DFT results

We ran PBEsol+DMFT on Pt2Co3Ni2Al7 [P2/m] (+3% shear strain between [010] and [100]) and found that its largest lasting moment of a d shell in the paramagnet is 0.382 μB, its largest instantaneous moment of a d shell is 1.346 μB and its mass enhancement of the quasiparticles is 1.501.
We ran rSCAN on Pb₂BeCd₃Se₆ [P3m1] (remark: doubtful: it includes the strain energy of another functional's geometry) and found that its formation energy is -0.57 eV/atom.
We ran HISS on an ultrathin sheet of NpSO₅ and found that its calculated band gap is 4.24 eV.
When Ti₆CrSb₂ [Amm2] is calculated with AM05, the density of states within about 0.2 eV of the Fermi level is 1.093 states/eV per atom.
We ran PET-OMat-S (machine-learned potential) on MgNbFeAl [F4̄3m] and found that its bulk modulus is 138 GPa.
We ran MACE-MPA-0+D3(BJ) (machine-learned potential) on Ga₂AsPO₆ [R3m] and found that its formation energy is -1.73 eV/atom.
We ran r²SCAN on Ga₆AsSb₅ [R3] and found that its formation energy is -0.25 eV/atom.
We ran LC-ωPBE on BaVAsO6 [P312] and found that its calculated smallest direct gap is 8.325 eV.
We ran r²SCAN on Cu₂Au₃Sn [Cmmm] and found that its volume is 16.5 Å³/atom.
We ran r²SCAN on MgZrTe₂ [P6₃/mmc] and found that its volume is 25.3 Å³/atom.
We ran GGA-PBEsol on Mo₂Ru₃ [P3m1] (-0.75% [0001] uniaxial strain) and found that its density of states within about 0.2 eV of the Fermi level is 0.902 states/eV per atom, its energy relative to the unstrained cell is 1.289 meV/atom and its uniaxial stress, positive in tension is -3.606 GPa.
We ran PBEsol+DMFT on CrRh4 [I4/m] and found that its largest lasting moment of a d shell in the paramagnet is 1.900 μB, its largest instantaneous moment of a d shell is 2.789 μB and its mass enhancement of the quasiparticles is 2.166.
We ran r²SCAN on InSbTe₂ [C2/m] (under an applied pressure of 4 GPa) and found that its calculated band gap is 0.00 eV.
Experiment gives GeBi2Te4 (alloy, R-3m) a formation enthalpy of -114 kJ/mol (quantitative DTA). When GeBi₂Te₄ [R3m] (R3m ordering, 30% unlike pairs) is calculated with rev-vdW-DF2, the formation energy is -0.18 eV/atom.
When BaAuCu₂ [R3̄m] is calculated with r²SCAN, the density of states within about 0.2 eV of the Fermi level is 0.489 states/eV per atom, the mean Fermi velocity is 5.111 10⁵ m/s, the shear modulus (Hill average) is 16.38 GPa, the Young's modulus (Hill average) is 45.02 GPa, the elastic constant C11 is 119.8 GPa and the elastic constant C12 is 75.05 GPa.
We ran r²SCAN on TlLaIn₂Cl₆ [R3] (remark: doubtful: it relaxed to a cell whose proportions differ from the given one's by over 8%) and found that its hole mass (harmonic mean over directions) is 3.342 m_e, its shear modulus (Hill average) is 2.36 GPa, its Young's modulus (Hill average) is 6.50 GPa, its elastic constant C11 is 25.02 GPa and its elastic constant C12 is 20.36 GPa.